Calculated properties

Task: estimate the HISS result for Hf6SnBi2 (space group P-62m) (-3% uniaxial strain along [0001]).
Answer: computed band gap 0.00 eV

Task: estimate the r2SCAN meta-GGA result for Ga2Ca2O5 (space group #46).
Answer: volume 12.2 Å³ per atom

Q: What does r2SCAN meta-GGA give for MoCrSm2O8 (space group #119) (uniaxial strain ∥ [001]: +3%)?
A: The net magnetic moment is 1.00 μB per atom.

Q: What does r2SCAN meta-GGA give for Sc2MgO4 (space group #64)?
A: The volume is 11.4 Å³ per atom.

Task: estimate the PET-MAD-S 1.6+D3(BJ) (machine-learned potential) result for SnMg2Se4 (space group #121).
Answer: elastic constant C44 24.85 GPa, Poisson's ratio (Hill average) 0.292, longitudinal speed of sound in a polycrystal 3.474 km/s, transverse speed of sound in a polycrystal 1.884 km/s and elastic Debye temperature 206.2 K

Task: estimate the GGA-PBEsol result for CO2 (space group #9).
Answer: computed band gap 7.05 eV

Q: What does optB88-vdW give for CdHg2ZnS4 (space group P1) (remark: doubtful: it includes the strain energy of another functional's geometry)?
A: The formation energy is -0.64 eV per atom.

Task: estimate the MACE-MPA-0 (machine-learned potential) result for MnCu5P (space group P4/mmm).
Answer: bulk modulus 124 GPa

Task: estimate the r2SCAN meta-GGA result for LaCe2In2 (space group Imm2).
Answer: density of states within about 0.2 eV of the Fermi level 1.102 states/eV per atom, spin polarisation near the Fermi level 48.18 % and largest spin moment on one atom 0.927 μB

Q: What does GGA-PBEsol give for Cu3Co (space group #129)?
A: The bulk modulus is 180 GPa.

Q: What does PET-OMAD-S (machine-learned potential) give for Al7PAs2Sb4 (space group #160)?
A: The elastic constant C44 is 26.74 GPa, the Poisson's ratio (Hill average) is 0.282, the Vickers hardness (empirical estimate) is 4.455 GPa, the longitudinal speed of sound in a polycrystal is 4.980 km/s, the transverse speed of sound in a polycrystal is 2.744 km/s and the elastic Debye temperature is 307.6 K.

Q: What does N12-SX give for Ga2Al2NAs3 (space group P-4m2)?
A: The onset of strong absorption (10 per μm) is 2.331 eV, the reflectance at 589 nm is 29.54 %, the refractive index at 589 nm is 3.359, the extinction coefficient at 589 nm is 0.264, the refractive index at 193 nm is 2.145 and the extinction coefficient at 193 nm is 3.006.

Task: estimate the DFT-LDA result for CdCu4Hf (space group #216).
Answer: volume 13.4 Å³ per atom

Task: estimate the MACE-MPA-0 (machine-learned potential) result for In2LaCsCl6 (space group #146) (remark: without LO-TO splitting).
Answer: highest zone-center phonon frequency 222 cm⁻¹

Q: What does GGA-PBEsol give for AlB2-type WB2?
A: The elastic constant C13 is 270.8 GPa, the elastic constant C33 is 419.1 GPa, the elastic constant C44 is 151.0 GPa, the Poisson's ratio (Hill average) is 0.294, the longitudinal speed of sound in a polycrystal is 6.521 km/s and the transverse speed of sound in a polycrystal is 3.523 km/s.

Task: estimate the r2SCAN meta-GGA result for NbAlLu2O7 (space group #8) (under biaxial strain of +1.6% in the (001) plane, other dimensions fixed).
Answer: computed smallest direct gap 4.539 eV

Task: estimate the EAM (force field) result for Co4Pd3Cu (space group Immm).
Answer: volume 12.8 Å³ per atom

Q: What does vdW-DF-C09 give for CuSn2O3 (space group #11) (remark: doubtful: it includes the strain energy of another functional's geometry)?
A: The formation energy is -1.08 eV per atom.

Task: estimate the GGA-PBEsol result for AlNi4Sc2Si3 (space group #115).
Answer: volume 13.8 Å³ per atom

Q: What does BEEF-vdW give for MoHfS2Te2 (space group #187)?
A: The bulk modulus is 23 GPa.

Task: estimate the MVS result for coesite (SiO2).
Answer: hole mass (harmonic mean over directions) 3.461 m_e and median energy of the optical transitions 14.97 eV

Q: What does r2SCAN meta-GGA give for Zn3N2 (space group #12)?
A: The density of states within about 0.4 eV of the Fermi level is 0.029 states/eV per atom.

Task: estimate the BEEF-vdW result for PtFe3 (space group #223) (parallel spin alignment).
Answer: net magnetic moment 2.20 μB per atom
When Fe0.75Pt0.25 (Pm-3m) is measured, the saturation moment per atom is 2.15 μB.

Task: estimate the HLE17 result for WRh2Al3 (space group P4/mmm).
Answer: density of states within about 0.2 eV of the Fermi level 0.641 states/eV per atom